First-principles data

- Cd2Hg3ZnS6 [P3m1]: DFT (r2SCAN) lattice parameter a 4.109 Å, lattice constant c 20.28 Å
- Y3Pd8Au [Cm, monoclinic], Ag_Pd (site 4 of 4), 1 in 24: DFT (r2SCAN) (remark: doubtful: the cells may differ in a second way, such as a distortion that only some of them made, so their differences needn't come from the stated change) lattice parameter a 9.239 Å, b lattice parameter 5.366 Å
- Tb2PtAl6Si4 [R-3m, rhombohedral]: DFT (PBEsol) lattice parameter a 4.129 Å, lattice constant c 50.38 Å; vs experiment: a = 4.155, c = 50.993 Å (293 K, diffraction)
- GaAl4As2Sb3 [R3m], Zn substituting for Ga, 25% Zn: DFT (r2SCAN) lattice parameter a 4.208 Å, lattice constant c 51.96 Å, mean distance between the dopant and its 4 nearest neighbours 2.594 Å, volume change per atom -0.297 %
- Sn2GeTe4 [C2/m]: DFT (PBEsol) lattice parameter a 15.85 Å, b lattice parameter 4.118 Å, lattice constant c 7.255 Å, ρ_calc 6.457 g/cc, average nearest-neighbor distance 2.937 Å, ∠(a, c) of the conventional cell 117.0 °
- TiMoAlN [P6_3mc, hexagonal], W_Mo, 1 in 8: DFT (r2SCAN) lattice parameter a 2.958 Å, lattice constant c 13.64 Å, mean distance between the dopant and its 3 nearest neighbours 2.107 Å, volume change per atom -0.099 %
- Ba2CoTaO6 [Fm-3m, cubic]: DFT (PBEsol) lattice parameter a 7.893 Å
- B2 TiRu [Pm-3m], Mn substituting for Ti, 12.5% Mn: DFT (r2SCAN) lattice parameter a 3.061 Å, mean distance between the dopant and its 8 nearest neighbours 2.668 Å, volume change per atom -0.514 %